Calculated properties

Crystal, Space group, System, Functional, Remark, Result, experiment
HfZr3Ge2N2, P3m1, -, hybrid DFT (HSE06), -, calculated bandgap 0.0 eV, -
zinc blende gallium nitride, -, (001)-plane biaxial strain: -1.6%, DFT-PBEsol, -, cell volume per atom 11 Å³/atom, unstrained GaN (P63mc): volume 11.52 Å³/atom (diffraction)
NaLi2V3O6, Cm, -, DFT-PBEsol, -, cell volume per atom 9 Å³/atom, -
CdNSc3, "Pm-3m, #221", -, PET-OMat-S (machine-learned potential), -, enthalpy of formation -1.0 eV/atom, -
S3TeZn4, "I-42m, #121", -, vdW-DF3-opt1, -, enthalpy of formation -0.7 eV/atom, -
Al3AsP2, "Imm2, #44", (001)-plane biaxial strain: -0.8%, DFT-PBEsol, -, "lowest zone-centre optic mode frequency (negative when imaginary) 103.6 cm^-1; Tr(κL)/3 at room temperature 40.78 W m-1 K-1; isotopically pure lattice thermal conductivity κ_pure at room temperature, averaged over x, y and z 40.78 W m-1 K-1", -
GaIrNb, "P-62m, #189", -, DFT (LDA), -, DOS within ~0.2 eV of EF 0.386 states/eV per atom, -
1T-niobium diselenide, "P-3m1, #164", -0.75% uniaxial strain parallel to [1-100], optPBE-vdW, -, lowest zone-centre optic mode frequency (negative when imaginary) 142.8 cm^-1, -
CsBeP, P-6m2, -, PET-MAD-S 1.6 (machine-learned potential), -, lowest zone-centre optic mode frequency (negative when imaginary) 96.74 cm^-1, -
ScTi5, "P-62m, #189", -, vdW-DF, -, cell volume per atom 19 Å³/atom, -
MnAgGa, P63/mmc, -, DFT (r2SCAN), -, cell volume per atom 16 Å³/atom, -
Ag5Eu, "F-43m, #216", -, MACE-MPA-0 (machine-learned potential), -, lowest zone-centre optic mode frequency (negative when imaginary) 42.92 cm^-1, -
CaPb2S2SeSrTe, "Pm, #6", -, hybrid DFT (HSE06), -, largest normal-mode wavenumber at the simulation cell's Brillouin-zone center 212.8 cm^-1; mixing enthalpy with respect to Pm SrCaPb2TeS3 and Pm SrCaPb2TeSe3 -9.024 meV/atom, -
Cu3Ni3Sn2, Fmmm, -, HISS+SOC, doubtful: it relaxed to a cell whose proportions differ from the given one's by over 8%, calculated bandgap 0.0 eV, -
Ag2AuMnS4, "I-42m, #121", -, SCAN+rVV10, -, DOS within ~0.2 eV of EF 0.488 states/eV per atom; spin polarization P close to the Fermi level 50.67 %; highest spin magnetic moment among all atomic sites 3.166 Bohr magnetons, -
Br3CsK2, "P-3m1, #164", -, DFT-PBEsol, -, C13 11.48 GPa; C33 20.61 GPa; C44 11.38 GPa; Poisson's ratio from the Hill-averaged bulk and shear moduli 0.285; longitudinal sound velocity vl (polycrystalline) 2.709 km/s; transverse sound velocity vt of the polycrystalline aggregate 1.486 km/s, -
AlGa3In3Sb7, "R3m, #160", -, PET-MAD-S 1.6 (machine-learned potential), -, cell volume per atom 32 Å³/atom, -
Cl5Cs2NbO, "I4mm, #107", -, r2SCAN+D3(BJ), -, cell volume per atom 29 Å³/atom, -
AgAlCaZn2, "Imm2, #44", keeping the SrAgZn2Al lattice, DFT-PBEsol, -, DOS within ~0.2 eV of EF 0.507 states/eV per atom; ħω_p (directional average) 6.323 eV; direction-averaged resistivity scaling figure of merit (ρ0λ) 10.50 10⁻¹⁶ Ω m², -
MgMoN2, P63/mmc, -1% uniaxial strain along [0001], DFT (r2SCAN), -, unit cell dimension a 2.915 Å; length of lattice vector c 10.41 Å; density 6.427 g/cm3; average distance from each atom to its closest neighbor 2.122 Å; shortest Mg–X distance (X in the first shell) 2.138 Å; maximum distance from Mg to its first-shell neighbors 2.138 Å, "unstrained MgMoN2 (P63/mmc): a = 2.911, c = 10.55 Å (298 K, diffraction)"
Bi2Li2MgZn, "P-4m2, #115", -, DFT-PBEsol, without LO-TO splitting, highest phonon wavenumber at q = 0 (without LO–TO splitting) 322 cm^-1, -
Al4CoMn, "P4/mmm, #123", -, PBEsol+SOC, -, total magnetic moment per atom 0.2 Bohr magnetons per atom, -
Ag3O, P-31m, -, r2SCAN+SOC, -, DOS within ~0.2 eV of EF 0.138 states/eV per atom, -
B2LaORh2, "I4/mmm, #139", -, DFT (r2SCAN), -, cell volume per atom 13 Å³/atom, -
MoTiV2, "Fm-3m, #225", -, DFT (r2SCAN), -, density 6.958 g/cm3; average distance from each atom to its closest neighbor 2.670 Å; unit cell dimension a 6.167 Å; average distance from the V site to its 8 nearest neighbors 2.670 Å, -
Ge3Si6C, Cm, -1.5% uniaxial strain along [001], HISS, -, cell volume per atom 18 Å³/atom, -
Ge3Si2C, P3m1, -0.5% biaxial strain in the (10-10) plane, GFN1-xTB (tight binding), without LO-TO splitting, highest phonon wavenumber at q = 0 (without LO–TO splitting) 706 cm^-1, -
Sr2Y, "I4/mmm, #139", keeping the Sr2Ca lattice, OFR2, -, mean Fermi velocity ⟨vF⟩ 1.577 10⁵ m/s, -
Hg5S4Te, "R3m, #160", -, PBEsol+D3(BJ), -, calculated bandgap 0.0 eV, -
Al4Ca3Zn2, "P-62m, #189", keeping the Ca3Al4Sn2 lattice, HISS, -, calculated bandgap 0.0 eV, -
LaO4Sc, "Cm, #8", -, MACE-MPA-0+D3(BJ) (machine-learned potential), -, largest normal-mode wavenumber at the simulation cell's Brillouin-zone center 819.7 cm^-1, -
Ac2SeSBr2, P-4m2, +1% biaxial strain in the (001) plane, r2SCAN+D3(BJ), -, strain energy 2.192 meV/atom; mean biaxial stress (tension positive) 1.071 GPa, -